Simulation summary

triclinic C4H5N3O2 (space group P1); r²SCAN+D3(BJ) (remark: doubtful: two programs disagree under rVV10); lattice parameter a 3.916 Å [measured: a = 3.898, b = 5.723, c = 6.267 Å (single crystal, 104.8 K, single-crystal X-ray diffraction, on the paper's own axes)]
monoclinic NaNCO (space group Cm); r²SCAN+rVV10; formation energy per atom -1.04 eV/atom